- NiGaGe (space group F-43m): r2SCAN meta-GGA net spin moment 0.00 μB per atom
- Li$_{2}$H$_{2}$SeS (space group Pma2, #28): r²SCAN+rVV10 ΔE$_{f}$ -0.80 eV atom⁻¹
- Sn$_{2}$La$_{4}$ICl$_{3}$ (space group P3m1, #156): HSE06 hybrid DFT calculated energy band gap 0.29 eV
- Pb$_{4}$Cd$_{3}$Mg$_{2}$ (space group P4/nmm, #129): r2SCAN meta-GGA D$_{calc}$ 8.74 g/cm^3, E$_{compound}$ − E$_{competing}$ phases 34 meV atom⁻¹, E$_{coh}$ 2.01 eV atom⁻¹, Fermi-level density of states 0.39 per eV per atom
- Ni$_{5}$LiSi$_{2}$ (space group P4/mmm, #123): DFT-LDA net spin moment 0.00 μB per atom
- K2S3Ti (space group C2/m, no. 12): r2SCAN meta-GGA volume per atom 23.8 Å³/atom
- ZrCl$_{2}$ (space group P$\bar{3}$m1, #164): r²SCAN+D4 ΔE$_{f}$ -1.88 eV atom⁻¹; vs expt.: ZrCl2 (phase not stated): formation enthalpy -120 kcal/mol (single crystal, 298.15 K)
- inverse spinel NiFe2O4 (space group Imma): DFT (PBE) net spin moment 0.28 μB per atom; vs expt.: NiFe2O4 (spinel, Fd-3m): saturation moment per atom 0.329 μB (low temperature)
- RhCrAs (space group P$\bar{6}$2m, #189): DFT (PBE) largest atomic magnetic moment 2.99 μB, J$_{s}$ 0.00 T, absolute spin polarisation at the Fermi level 0.0 %, energy of the lowest non-ferromagnetic order relative to the ferromagnetic state -66 meV per magnetic atom; vs expt.: ordered moment 2.21 μB (for Cr, 3.5 K, neutron powder diffraction)
- HfLu$_{2}$H$_{2}$O$_{4}$ (space group P4$_{2}$/nmc, #137): r²SCAN+rVV10 net spin moment 0.00 μB per atom
- Mn$_{2}$LiNaCl$_{6}$ (space group P2$_{1}$2$_{1}$2, #18): HSE06 hybrid DFT calculated E$_{g}$^dir 5.40 eV
- alpha-GaAgO$_{2}$ (space group R$\bar{3}$m, #166): HSE06 hybrid DFT calculated E$_{g}$^dir 3.42 eV; vs expt.: GaAgO2 (Pna21): band gap 2.19 eV (powder)
- TiLi$_{2}$O$_{3}$ (space group Imm2, #44): r2SCAN meta-GGA D$_{calc}$ 3.53 g/cm^3, E$_{compound}$ − E$_{competing}$ phases 17 meV atom⁻¹, E$_{coh}$ 5.58 eV atom⁻¹; vs expt.: TiLi2O3 (β, C2/c): density 3.412 g/cm³ (ceramic, biphasic sample, nominal 50 mol% TiLi2O3 in Li4SiO4, XRD Rietveld refinement)
- Na$_{3}$Nb$_{3}$O$_{12}$B$_{2}$ (space group Pc, #7): r2SCAN meta-GGA net spin moment 0.00 μB per atom
- CoTlCl$_{3}$ (space group Pnma, #62): r²SCAN+U+rVV10 largest atomic magnetic moment 2.64 μB, J$_{s}$ 0.00 T, energy of the lowest non-ferromagnetic order relative to the ferromagnetic state -79.6 meV per magnetic atom
- CdRuSc$_{2}$ (space group P4/mmm, #123): r2SCAN meta-GGA net spin moment 0.00 μB per atom
- Li4Fe5MoO10 (space group P-1): r²SCAN+U (remark: the magnetic order is undecided) largest atomic magnetic moment 3.94 μB, J$_{s}$ 0.00 T, energy of the lowest non-ferromagnetic order relative to the ferromagnetic state -37 meV per magnetic atom
- PbBiF5 (space group P4/nmm): r²SCAN+rVV10 D$_{calc}$ 8.42 g/cm^3, E$_{compound}$ − E$_{competing}$ phases 62 meV atom⁻¹, E$_{coh}$ 4.03 eV atom⁻¹
- MgTeO$_{3}$ (space group P2$_{1}$/c, #14): DFT (PBE) calculated E$_{g}$^dir 3.54 eV
- HgAu$_{2}$Cs$_{2}$ (space group P$\bar{4}$m2, #115): DFT (PBE) volume per atom 43.1 Å³/atom
- Pb$_{5}$O$_{4}$S (space group P2$_{1}$/m, #11): r²SCAN+rVV10 ΔE$_{f}$ -1.13 eV atom⁻¹
- ZnZr(BO3)2 (space group R-3): HSE06 hybrid DFT calculated E$_{g}$^dir 5.95 eV, D$_{calc}$ 4.57 g/cm^3, E$_{compound}$ − E$_{competing}$ phases 59 meV atom⁻¹
- MgKBr$_{3}$ (space group Pm, #6): G0W0 from r²SCAN, before the exciton calculated E$_{g}$ (G0W0, no excitonic correction) 6.87 eV
- Co$_{2}$CaO$_{4}$ (space group P2/m, #10), treated as non-magnetic: r²SCAN+U calculated E$_{g}$^dir 2.59 eV